We ran HSE06+D3 on PtSSe [R-3m] and found that its volume is 20.3 Å³ per atom.
When MnFe3Ni [I4mm] is calculated with PET-OMat-S (machine-learned potential), the volume is 11.4 Å³ per atom.
Experimentally, Ga2O3 (C2/m) has a volume of 10.44 Å³/atom (273 K, diffraction). When corundum-type Ga2O3 is calculated with MACE-MPA-0 (machine-learned potential), the volume is 10.0 Å³ per atom.
We ran PET-OMat-S (machine-learned potential) on Ca4CuNi [Pmn21] and found that its volume is 29.2 Å³ per atom.
When CsCl-type YAl is calculated with DFT-HSE06, the volume is 23.2 Å³ per atom.
When Pb2Cd2Sn4Te7S [Cm] is calculated with PET-OMat-S (machine-learned potential), the volume is 32.7 Å³ per atom.
When Y3Pd2Cd4 [C2/m] is calculated with DFT-r2SCAN, the volume is 22.9 Å³ per atom.
We ran MACE-MPA-0 (machine-learned potential) on Nb2TeS2 [Cm] (remark: doubtful: it relaxed to a cell whose proportions differ from the given one's by over 8%) and found that its volume is 23.3 Å³ per atom.
We ran SevenNet-0 (machine-learned potential) on Fe2CuAl2Ga [I4/mmm] and found that its volume is 12.3 Å³ per atom.
When Zr3Ti3Ta2N2 [Fmmm] is calculated with SevenNet-l3i5 (machine-learned potential), the volume is 16.7 Å³ per atom.
When MoPdSe4 [P21/c] is calculated with DFT-PBEsol, the volume is 19.0 Å³ per atom.
We ran DFT-HSE06 on Ca6La3Al2GaN3 [C2/m] and found that its volume is 24.5 Å³ per atom.
When Y2NiSi2 [C2/m] is calculated with PET-OMat-S (machine-learned potential), the volume is 19.0 Å³ per atom.
When Mg3Y3IrZn2 [P-62m] is calculated with DFT-PBEsol, the volume is 21.5 Å³ per atom.
When Sc2C3N6 [R32] is calculated with DFT-HSE06, the volume is 13.7 Å³ per atom.
We ran DFT-PBEsol on Y2NiAs2 [P63/mmc] and found that its volume is 20.0 Å³ per atom.